First-principles data

CsK3Zn4Cl12 (space group R32, rhombohedral) was studied in r²SCAN+rVV10, where its volume equals 35 Å³ per atom.

Within DFT-r2SCAN, Mg14MnGa (space group Amm2, orthorhombic) is found to have a volume of 21 Å³ per atom.

NiFe2Ti3(PO4)6 (space group P1, triclinic) was studied in r²SCAN+U, where its volume equals 12 Å³ per atom.

Within DFT-r2SCAN, PbSiF6 (lead fluorosilicate) (space group R-3m, rhombohedral) is found to have a volume of 12 Å³ per atom.

Within r²SCAN+rVV10, Ba2TiSe2S2 (space group I4/mmm) is found to have a volume of 27 Å³ per atom.

Within DFT-r2SCAN, Sc2Hf5Zr5 (space group C2/m, monoclinic) is found to have a volume of 23 Å³ per atom.

NaLiTeF6 (space group P4_2nm, tetragonal) was studied in DFT-r2SCAN, where its volume equals 13 Å³ per atom.

Within r²SCAN+rVV10, CsHgPo (space group Immm, orthorhombic) is found to have a volume of 42 Å³ per atom.

Na6BeO4 (space group P6_3mc, hexagonal) was studied in DFT-r2SCAN, where its volume equals 12 Å³ per atom.

Within DFT-r2SCAN, Mg3Ir3Si8 (space group F-43m, cubic) is found to have a volume of 16 Å³ per atom.

Ba2Au3Sn (space group Imm2, orthorhombic) was studied in DFT-r2SCAN, where its volume equals 30 Å³ per atom.

Rb2NdErTe4 (space group P2/m, monoclinic) was studied in r²SCAN+rVV10, where its volume equals 37 Å³ per atom.

Within r²SCAN+rVV10, U3Bi4 (space group I-43d) is found to have a volume of 30 Å³ per atom.

Within r²SCAN+rVV10, FeSb2Se4 (space group C2/m, monoclinic) is found to have a volume of 25 Å³ per atom.

Am2Pd3AuSi4 (space group P-4m2, tetragonal) was studied in DFT-r2SCAN, where its volume equals 18 Å³ per atom.

FrAu (space group Pm-3m) was studied in DFT-r2SCAN, where its volume equals 41 Å³ per atom.

C4H14N2O7S2Zn (space group P-1, triclinic) was studied in r²SCAN+rVV10, where its volume equals 9 Å³ per atom. Experiment gives C4H14N2O7S2Zn (P-1) a volume of 9.02 Å³/atom (296 K, diffraction).

Within DFT-r2SCAN, Mg6InGa (space group C2/m, monoclinic) is found to have a volume of 21 Å³ per atom.

Within DFT-r2SCAN, AmCm3V4O16 (space group C222, orthorhombic) is found to have a volume of 14 Å³ per atom.

Sc4Co2CuZn (space group R-3m, rhombohedral) was studied in DFT-r2SCAN, where its volume equals 17 Å³ per atom.

Ca3MgAl8 (space group R3m) was studied in DFT-r2SCAN, where its volume equals 21 Å³ per atom.

Within DFT-r2SCAN, AgMnIO6 (space group P312, trigonal) is found to have a volume of 13 Å³ per atom.

Within DFT-r2SCAN, NbNi2Rh6 (space group C2/m, monoclinic) is found to have a volume of 13 Å³ per atom.

RbBiCoF6 (space group P3) was studied in r²SCAN+U, where its volume equals 17 Å³ per atom.

Within r²SCAN+rVV10, CaAg2SiSe4 (space group I222, orthorhombic) is found to have a volume of 24 Å³ per atom.

HfTi4Te8 (space group C2) was studied in r²SCAN+rVV10, where its volume equals 27 Å³ per atom.

Zn2InTeO6 (space group C2/c, monoclinic) was studied in DFT-r2SCAN, where its volume equals 13 Å³ per atom.

Ca4NpN4 (space group C2/m, monoclinic) was studied in DFT-r2SCAN, where its volume equals 17 Å³ per atom.

Within DFT-r2SCAN, Rb3Zn2PdF9 (space group P-3m1, trigonal) is found to have a volume of 15 Å³ per atom.

Within DFT-r2SCAN, MnPd4Pt4 (space group I4/mmm, tetragonal) is found to have a volume of 15 Å³ per atom.

Within r²SCAN+rVV10, NaLi2LaBr6 (space group R3) is found to have a volume of 28 Å³ per atom.

Ce2PmSm3N6 (space group C2/m, monoclinic) was studied in DFT-r2SCAN, where its volume equals 16 Å³ per atom.